formula & symmetry & system & functional & remark & highest zone-center phonon frequency [cm⁻¹] & measured \\
\hline
HgTl intermetallic & Pm-3m & - & PBEsol & without LO-TO splitting & 63 & - \\
SrHfP$_{2}$O$_{8}$ & P-3m1 & - & r²SCAN & without LO-TO splitting & 1218 & - \\
Co3Al & Fm-3m & - & PBEsol & without LO-TO splitting & 361 & - \\
K2TlTaSe4 & I-42m & - & MACE-MPA-0 (machine-learned potential) & without LO-TO splitting & 264 & - \\
hafnium tantalum fluoride (HfTaF$_{6}$) & Fm-3m & - & PBEsol & doubtful: a missing or small moment may come from starting with too little spin, or none; without LO-TO splitting & 542 & - \\
ordered InSe$_{0.25}$S$_{0.75}$ & Cm & +1% equibiaxial strain in (100), other strain components zero & r2SCAN+D3(BJ) & without LO-TO splitting & 304 & - \\
BaRuIn3 & Pm-3m & - & SOGGA & without LO-TO splitting & 268 & - \\
tantalum tungsten molybdenum nitride (Ta$_{2}$W$_{2}$MoN$_{5}$) & P3m1 & - & PBEsol & without LO-TO splitting & 572 & - \\
La2BCl & R-3m & - & HSE06 & without LO-TO splitting & 416 & - \\
indium lutetium aluminum sulfide (In$_{2}$LuAlS$_{6}$) & R3 & - & MACE-MPA-0 (machine-learned potential) & without LO-TO splitting & 325 & - \\
BaCdOSe & P6$_{3}$mc & (0001)-plane biaxial strain: +0.75% & r2SCAN+D4 & without LO-TO splitting & 513 & - \\
ZrTa$_{2}$W$_{3}$ intermetallic & P4/mmm & - & SevenNet-0 (machine-learned potential) & without LO-TO splitting & 179 & - \\
Si$_{3}$Ge$_{4}$ & R-3m & - & PBEsol & without LO-TO splitting & 466 & - \\
Zn$_{2}$Al$_{2}$S$_{2}$Se$_{3}$ & P-3m1 & - & rVV10 & without LO-TO splitting & 535 & - \\
InGa3Sb4 & P-43m & - & PET-OMat-S+D3(BJ) (machine-learned potential) & without LO-TO splitting & 211 & - \\
Sn2Te5 & C2/m & - & PET-MAD-S 1.6 (machine-learned potential) & without LO-TO splitting & 178 & - \\
Heusler TiRu$_{2}$Al & - & - & r²SCAN & without LO-TO splitting & 330 & - \\
anti-ReO3 copper nitride & - & +3% uniaxial strain parallel to [111] & HSE06 & without LO-TO splitting & 665 & Cu3N (cubic anti-ReO3, Pm-3m): highest zone-centre phonon 629.1 cm⁻¹ (film, FTIR reflectivity and transmissivity) \\
calcium fluoride & Fm-3m & +2.25% shear, axes [001] and [110] & PBEsol & without LO-TO splitting & 321 & unstrained CaF2 (fluorite, Fm-3m): highest zone-centre phonon 320 cm⁻¹ (Raman spectroscopy) \\
Sr$_{2}$Pd$_{3}$ intermetallic & Immm & - & PBEsol & without LO-TO splitting & 193 & - \\
ordered Mg$_{0.75}$Cd$_{0.25}$O & Pmmm & -0.75% uniaxial strain parallel to [100] & r2SCAN+D3(BJ) & without LO-TO splitting & 605 & - \\
lanthanum tin selenide (La$_{4}$SnSe$_{3}$) & I4/mmm & - & r²SCAN & without LO-TO splitting & 171 & - \\
InMg$_{5}$ intermetallic & P4/mmm & - & PBEsol & without LO-TO splitting & 236 & - \\
Mg$_{2}$Au$_{3}$Zn$_{3}$ intermetallic & Amm2 & - & PET-MAD-S 1.6 (machine-learned potential) & without LO-TO splitting & 305 & - \\
CaLa2SiO6 & R-3 & - & MACE-MPA-0 (machine-learned potential) & without LO-TO splitting & 677 & - \\
yttrium lutetium scandium oxide (Y$_{6}$LuScO$_{2}$) & Fm-3m & - & MACE-MPA-0 (machine-learned potential) & without LO-TO splitting & 313 & - \\
NiZrF6 & Fm-3m & -0.75% biaxial strain in the (001) plane & HSE06 & without LO-TO splitting & 682 & - \\
Sr$_{2}$Li$_{2}$MgO$_{2}$Se$_{2}$ & I4/mmm & - & PBEsol & without LO-TO splitting & 538 & - \\
Ti$_{2}$TaS$_{5}$Se & P3m1 & 3 GPa & rVV10 & without LO-TO splitting & 389 & - \\
NaRa$_{2}$O$_{6}$Br & Fm-3m & (001)-plane biaxial strain: -1% & PET-MAD-S 1.6+D3(BJ) (machine-learned potential) & without LO-TO splitting & 686 & - \\
NbSe$_{2}$Br$_{2}$ & C2/m & - & HSE06+D3 & without LO-TO splitting & 361 & - \\
Ba$_{2}$Zn$_{2}$SiPb & P-6m2 & +2.25% shear, axes [1-100] and [11-20] & PBEsol & without LO-TO splitting & 229 & - \\